formula	space group	experiment	functional	result
Cu2MgSnS4	I-42m	band gap = 1.6 eV	r²SCAN	calculated E_g (direct) 0.59 eV
SiSeS	P21/c	-	HSE	calculated E_g (direct) 3.57 eV
rock-salt BN	-	BN (hexagonal (h-BN), P63/mmc): smallest direct gap = 6.45 eV (film, doped, 300 K, photocurrent excitation spectroscopy)	HSE	calculated E_g (direct) 7.26 eV
SiICl2	C2/m	-	HSE	calculated E_g (direct) 4.58 eV
Y2O3	R-3c	Y2O3 (cubic, Ia-3): band gap = 5.6 eV	HSE	calculated E_g (direct) 6.16 eV
irarsite (IrAsS)	P213	-	HSE	calculated E_g (direct) 2.89 eV
Ag2CdSiTe3Se	P1	-	HSE	calculated E_g (direct) 1.54 eV
C6O2F4	P21/c	-	HSE	calculated E_g (direct) 2.77 eV
ordered inverse spinel Zn2TiO4	-	Zn2TiO4 (cubic inverse spinel, Fd-3m): optical gap = 3.56 eV (direct Tauc plot, phase assigned within multiphase powder, diffuse reflectance Tauc plot)	HSE	calculated E_g (direct) 4.16 eV
GaAl4Sb5	Imm2	Al0.8Ga0.2Sb (alloy, F-43m): band gap = 1.49 eV (300 K, cast ingot, p-type 8.6e17 to 2.8e18 cm-3, optical)	HSE	calculated E_g (direct) 1.85 eV
wurtzite InP	P63mc	InP (P63mc): band gap = 1.42 eV (nanostructure, 300 K, photoluminescence)	HSE	calculated E_g (direct) 1.42 eV
alpha-As2Te3	-	band gap = 1.0 eV (monoclinic, 0 K)	r2SCAN+rVV10	calculated E_g (direct) 0.62 eV
CuAl2AsSe2	I-4m2	-	HSE	calculated E_g (direct) 1.85 eV
Ba2HfO4	I4/mmm	-	HSE	calculated E_g (direct) 5.05 eV
Cu2NiTeO6	Ibca	-	r2SCAN+U+rVV10	calculated E_g (direct) 1.89 eV
Na2UO4	Pccn	Na2UO4 (phase not stated): density = 5.51 g/cm³	r2SCANh	calculated E_g (direct) 3.39 eV; ρ 5.60 g/cm³; E_compound − E_competing phases 36 meV/atom
NiGeO2	P21	-	r2SCAN+U	calculated E_g (direct) 1.59 eV
BaCuSb	P63/mmc	-	HSE	calculated E_g (direct) 0.63 eV
Ga2SiSe	Pna21	-	r2SCAN+rVV10	calculated E_g (direct) 1.20 eV
Sr2FePtO6	R-3	-	HSE	calculated E_g (direct) 0.50 eV; ρ 7.17 g/cm³; E_compound − E_competing phases 52 meV/atom
ilmenite NaNbO3	-	NaNbO3 (Pbcm): smallest direct gap = 4.45 eV (295 K, spectroscopic ellipsometry)	HSE	calculated E_g (direct) 5.66 eV
RbO2	Immm	-	r²SCAN	calculated E_g (direct) 0.63 eV
C12H7O3F	P-1	-	HSE06+D3	calculated E_g (direct) 3.76 eV; ρ 1.58 g/cm³; E_compound − E_competing phases 282 meV/atom
K2Mg3F8	C2/m	-	HSE	calculated E_g (direct) 8.84 eV
Mg3HgTe4	P-43m	-	HSE	calculated E_g (direct) 1.95 eV; calculated SOC-corrected band gap 1.66 eV
PbS3	Aea2	-	HSE	calculated E_g (direct) 2.13 eV; calculated SOC-corrected band gap 1.26 eV
trigonal Te	-	band gap = 0.33 eV, band gap = 0.33 eV (298 K)	HSE	calculated E_g (direct) 0.63 eV; calculated SOC-corrected band gap 0.38 eV
Sr4OCl6	P63mc	-	HSE	calculated E_g (direct) 6.19 eV
Ca(OH)Cl	P63mc	-	HSE	calculated E_g (direct) 6.98 eV
NaYMo2O8	I-4	-	HSE	calculated E_g (direct) 4.69 eV
alpha-FeSO4	-	-	r2SCAN+U+rVV10	calculated E_g (direct) 3.22 eV
SrB4O6F2	P-1	-	HSE	calculated E_g (direct) 7.82 eV